Simulation summary

Zn₂SeTe (P3m1, no. 156), (11-20) surface plane, 8.4 Å film / DFT-PBE / surface energy γ: 0.18 J/m2
Al₂PAs (P3m1, no. 156), (11-20) surface plane, 7.9 Å film / DFT-PBEsol / CBM depth below vacuum: 3.92 eV
covellite copper(II) sulfide / DFT (r2SCAN) / average DOS within approximately ±0.4 eV of the Fermi level: 0.299 states/eV per atom
HfO2 (P42/nmc), (101) surface, 11.7 Å film / PET-OMAD-S (machine-learned potential) / surface energy γ: 1.23 J/m2
TaPtSe₄ (P-3m1, no. 164), neutral Pt self-interstitial, 24-atom cell, from the pure elements / PET-MAD-S 1.6 (machine-learned potential) (remark: doubtful: it includes the strain energy of another functional's geometry) / formation energy E_f: 1.01 eV
B2 HfCo (Pm-3m) / DFT (r2SCAN) (remark: not the ground state; doubtful) / average DOS within approximately ±0.2 eV of the Fermi level: 0.403 states/eV per atom / near-E_F spin polarization: 62.08 % / max. atomic spin moment m_s: 1.351 μB
zirconium titanate (ZrTiO₄) (P2/c, no. 13), (001) surface plane, 12.7 Å film / hybrid DFT (HSE06) / calculated direct gap E_g,dir: 3.811 eV; vs expt.: bulk ZrTiO4 (alloy, Pbcn): band gap = 3.65 eV (diffuse reflectance at room temperature)
HfTi3O8 (P2), neutral Ti vacancy (site 2 of 3), 24-atom cell, from the pure elements / PET-OMat-S (machine-learned potential) / formation energy E_f: 14.86 eV